| formula | symmetry | case | observed | theory | calculated energy band gap [eV] |
|---|---|---|---|---|---|
| Ti3SnO8 | Immm | - | - | DFT (r2SCAN) | 2.21 |
| InGaN2 | P-4m2 | -1% uniaxial strain along [100] | In0.5Ga0.5N (alloy, wurtzite, P63mc): band gap 1.75 eV (film, 295 K, optical absorption) | DFT-PBEsol | 0.27 |
| InBi | P4/nmm | +1.2% uniaxial strain along [001] | - | r2SCAN+D3(BJ) | 0.00 |
| NbWAl10 | P312 | -0.75% biaxial strain in the (0001) plane | - | WC | 0.00 |
| Al4PAs2Sb | R3m | +1% uniaxial strain along [0001] | - | B3LYP | 1.66 |
| Ta5NbV2C8 | P2/m | +0.5% uniaxial strain along [100] | - | DFT (r2SCAN) | 0.00 |
| Ni3Au2Cd3 | Pmmm | -0.8% biaxial strain in the (001) plane | - | DFT-PBEsol | 0.00 |
| Pd5InAs | P4/mmm | -3% biaxial strain in the (001) plane | - | DFT-PBEsol | 0.00 |